## K2VO(P2O7) (P4bm)
DFT (r2SCAN) results
volume: 14.3 Å³ per atom
expt.: volume = 14.28 Å³/atom (diffraction)

## Ta2TcRh (Fm-3m)
DFT (r2SCAN) results
bulk modulus: 255 GPa

## Ra2BaUO6 (Fm-3m)
DFT (r2SCAN) results
volume: 19.6 Å³ per atom

## IBr (Cmcm)
rev-vdW-DF2 results
volume: 36.4 Å³ per atom

## half-Heusler MgPtSb (F-43m)
DFT (PBE) results
density: 8.82 g/cm³
energy above competing phases: -89 meV/atom
cohesive energy: 3.94 eV/atom
states at Fermi level: 0.44 per eV per atom

## Co2AsO6 (Pnn2), element: Li
r2SCAN+U results
mean voltage of filling it with Li: 3.98 V
capacity on filling it with Li: 91 mAh/g

## Zr2Pd3ZnIn2 (R3m)
DFT (r2SCAN) results
density: 9.29 g/cm³
cohesive energy: 4.38 eV/atom
states at Fermi level: 0.44 per eV per atom

## Mn3O5(OH) (Pmn21)
a test of r2SCAN+U's magnetic order (no splitting calculated) results
mean altermagnetic splitting in HSE06: 0.000 eV